Q: What does GFN1-xTB (tight binding) give for In2Al3P4As (space group R3m)?
A: The volume is 23.4 Å³/atom.

Task: estimate the LDA result for CoCdSb₂S₂ (space group Pm).
Answer: volume 19.8 Å³/atom

Task: estimate the GGA-PBEsol result for ordered Hf₀.₅Zr₀.₅C (space group P4/mmm).
Answer: volume 12.5 Å³/atom

Q: What does GGA-PBE give for Mn₃Co₃Ga₂ (space group R3̄m) (remark: doubtful)?
A: The volume is 12.3 Å³/atom.

In experiments on CdAg (Pm-3m), the volume is 18.46 Å³/atom (diffraction).
Q: What does r²SCAN give for CdAg (space group Pm-3m)?
A: The volume is 18.7 Å³/atom.

In the lab, unstrained Au5Sn (R32) shows a volume of 17.88 Å³/atom (diffraction).
Q: What does PET-OMAD-S (machine-learned potential) give for Au5Sn (space group R32) (-2.25% biaxial strain in the (0001) plane)?
A: The volume is 17.6 Å³/atom.

Task: estimate the GGA-PBE result for Cd₂ZnSe₃ (space group I4̄m2).
Answer: volume 27.6 Å³/atom

Q: What does GGA-PBEsol give for MgZnO2 (space group P3m1)?
A: The volume is 11.8 Å³/atom.